At the PET-OMat-S (machine-learned potential) level, HfTiS4 [I-4m2] (+0.5% biaxial strain in the (100) plane) shows a V/N of 22.5 A^3/atom.
At the DFT (PBE) level, TiZrGeSi₃ [C2, no. 5] shows a V/N of 15.9 A^3/atom.
According to BLYP, full-Heusler Ga₂IrLi (biaxially strained by +3% in the (001) plane) has a V/N of 15.3 A^3/atom. When unstrained Ga2IrLi (Fm-3m) is measured, the volume is 13.53 Å³/atom (diffraction).
According to DFT (r2SCAN), Cu₂InGaO₄ (copper indium gallium oxide) [C2/m, no. 12] (under uniaxial strain of +1% in the [001] direction) has a V/N of 12.3 A^3/atom.
According to WC, intermetallic NiAgAl₂ [R3̄m, no. 166] has a V/N of 14.2 A^3/atom.
According to DFT (PBEsol), Al₂In₃As₄Sb [Cm, no. 8] has a V/N of 27.1 A^3/atom.
According to DFT (r2SCAN), NbCu₃Te₂S₂ [Cmm2, no. 35] has a V/N of 23.5 A^3/atom.
At the DFT (r2SCAN) level, K2SeBr6 [Fm-3m] (-1% uniaxial strain along [111]) shows a V/N of 31.9 A^3/atom. Experimentally, unstrained K2SeBr6 (Fm-3m) has a volume of 30.91 Å³/atom (diffraction).
According to PET-OMAD-S (machine-learned potential), zirconium titanate [R3̄m, no. 166] (external pressure of 6 GPa) has a V/N of 9.7 A^3/atom.
According to PET-OMat-S (machine-learned potential), MoWGeSi₃ [Amm2, no. 38] (biaxially strained by +1% in the (100) plane) has a V/N of 14.3 A^3/atom.
According to PET-OMat-S (machine-learned potential), Sc3InN4 [R-3m] (+1.6% uniaxial strain along [0001]) has a V/N of 12.0 A^3/atom.
According to PET-OMAD-S (machine-learned potential), Ti₄CdAlC₂ (titanium cadmium aluminum carbide) [P6̄m2, no. 187] (biaxially strained by +0.8% in the (101̄0) plane) has a V/N of 14.2 A^3/atom.
According to DFT (LDA), Cu₂AsCl [P6̄m2, no. 187] (external pressure of 6 GPa) has a V/N of 16.8 A^3/atom.
At the DFT (r2SCAN) level, shandite Pb₂Ni₃S₂ (biaxially strained by +3% in the (0001) plane) shows a V/N of 18.4 A^3/atom. In the lab, unstrained Pb2Ni3S2 (R-3m) shows a volume of 17.51 Å³/atom (diffraction).
According to PET-OMat-S (machine-learned potential), Ga₂PAs [Pmn2₁, no. 31] has a V/N of 22.3 A^3/atom.
At the PET-OMat-S (machine-learned potential) level, intermetallic CoCu₂ [I4/mmm, no. 139] shows a V/N of 11.5 A^3/atom.